DFT results

PBEsol gives BiSb (bismuth antimonide) in P6₃mc a density of states within about 0.2 eV of the Fermi level of 0.347 states/eV per atom and a mean Fermi velocity of 3.097 10⁵ m/s.
PBE predicts that WN₂ (tungsten dinitride) in P6₃/mmc (+2.4% [0001] uniaxial strain) has a volume of 9.8 Å³/atom. When unstrained WN2 (R-3m) is measured, the volume is 13.18 Å³/atom (diffraction).
LDA predicts that Zr₂Fe in I4/mcm has a lowest optical phonon at the zone centre (negative if imaginary) of 65.42 cm⁻¹.
PBEsol gives Sn₇Si₅ in P3m1 a volume of 28.0 Å³/atom.
LDA predicts that NaBrF in I4/mmm (3 GPa) has a calculated band gap of 0.38 eV.
PBEsol gives Y2AgGa in P4/mmm a volume of 22.4 Å³/atom.
PBE predicts that ScPb2TaO6 in Amm2 has a calculated smallest direct gap of 2.940 eV.
r2SCAN+rVV10 predicts that H₂NiO₂ in P3̄m1 (1 GPa) has a calculated band gap of 2.54 eV. Experiment gives H2NiO2 (P-3m1) at ambient pressure a band gap of 3.5 eV (powder, UV-Vis diffuse reflectance edge).
PBEsol gives ZrSiN2O in Cc a volume of 15.3 Å³/atom.
PBE gives Cu₂ZnSnS₄ (copper zinc tin sulfide) in I4̄ a volume of 20.5 Å³/atom. In experiments on it, the volume is 20.02 Å³/atom (293 K, diffraction).
r2SCAN gives InBSb₂ in R3m (1.5 GPa) a change in volume of -2.582 %.
PBEsol predicts that AgCrSeTe in R3m has a density of states within about 0.2 eV of the Fermi level of 0.437 states/eV per atom, a mean Fermi velocity of 3.693 10⁵ m/s, a spin polarisation near the Fermi level of 97.00 % and a largest spin moment on one atom of 2.903 μB.
PBE gives Pb₂HfTaO₆ in P4/mmm (+0.5% (001) biaxial strain) a density of states within about 0.2 eV of the Fermi level of 0.328 states/eV per atom.
LDA gives K₂NiAs₂ in Cmcm (+1.2% (100) biaxial strain) a longest distance from K to its first shell of neighbours of 3.982 Å and a strain normal to the (100) plane of -0.742 %.
PBE gives In2AlNSb2 in I-4m2 (-3% biaxial strain in the (001) plane) (remark: doubtful) a density of states within about 0.2 eV of the Fermi level of 0.307 states/eV per atom.
PBE predicts that a 2D slab of WMo₃S₈ (uniaxial ε = +1.5% along the shortest lattice translation) has a mean electron mass of 0.40 m_e.
PBE+D3(BJ) predicts that WMoS₃Te in P3m1 (-1.5% (0001) biaxial strain) has a volume of 18.4 Å³/atom.
rSCAN gives Ga₃Al₃P₅As in P3m1 (+0.5% (0001) biaxial strain) a hole mass (harmonic mean over directions) of 0.362 m_e.
PBE predicts that MgCdSiGeO₆ in R3 has a lattice constant a of 5.000 Å, a lattice constant c of 14.39 Å, a density of 5.332 g/cm³, a mean distance to the nearest neighbour of 1.895 Å, a shortest distance from Ge to its first shell of neighbours of 1.919 Å and a longest distance from Ge to its first shell of neighbours of 1.950 Å.
PBEsol predicts that IrMoO5 in Amm2 (-0.8% biaxial strain in the (001) plane) has a longest distance from Ir to its first shell of neighbours of 2.047 Å and a strain normal to the (001) plane of 0.355 %.
PBEsol gives CuZn₂O₃ in R3 (5 GPa) a largest spin moment on one atom of 0.465 μB.
PBE+D4 predicts that Ga₂PN in P4̄m2 (2 GPa) has a calculated band gap of 0.00 eV.
SCAN predicts that bcc elemental iron (+2.25% [110] uniaxial strain) has a net moment of 2.54 μB/atom. Experiment gives unstrained Fe (Im-3m) a saturation moment per atom of 2.22 μB (ground state).
PBE predicts that La₂ScGaO₆ in Fm3̄m (remark: doubtful) has a hole mass (harmonic mean over directions) of 1.054 m_e.
PBEsol gives Y3Sc4N7 in R3m an energy of formation of -1.92 eV/atom.
optB88-vdW gives hcp metallic lithium in P6₃/mmc (-2% [112̄0] uniaxial strain) a lowest optical phonon at the zone centre (negative if imaginary) of 131.2 cm⁻¹.
r2SCAN gives tetragonal LiH₂N (under biaxial strain of -4.5% in the (110) plane, other dimensions fixed) (remark: without LO-TO splitting) a top optical phonon of 3531 cm-1. Measurements on unstrained LiH2N (I-4) find a highest zone-centre phonon of 3332 cm⁻¹ (asymmetric N-H stretch).
PBEsol gives MnCoSb₄ in P2/m a lattice constant a of 5.689 Å, a lattice constant b of 3.299 Å, a lattice constant c of 6.475 Å, a density of 8.211 g/cm³, a mean distance to the nearest neighbour of 2.538 Å and a β of the conventional cell of 90.06 °.
PBEsol predicts that Sr₃CrN₃ in P6₃/m (+1% [11̄00] uniaxial strain) has a density of states within about 0.4 eV of the Fermi level of 0.265 states/eV per atom.
PBE predicts that Na₃TlF₆ in Fm3̄m has a calculated band gap of 3.57 eV.
PBE+U predicts that BaSrV₂O₆ in P6₃/mmc has a lattice constant a of 5.709 Å and a lattice constant c of 9.250 Å.
PET-OMat-S (machine-learned potential) gives SbVTe₄ in P6̄m2 (remark: doubtful: it includes the strain energy of another functional's geometry) an energy of formation of -0.04 eV/atom.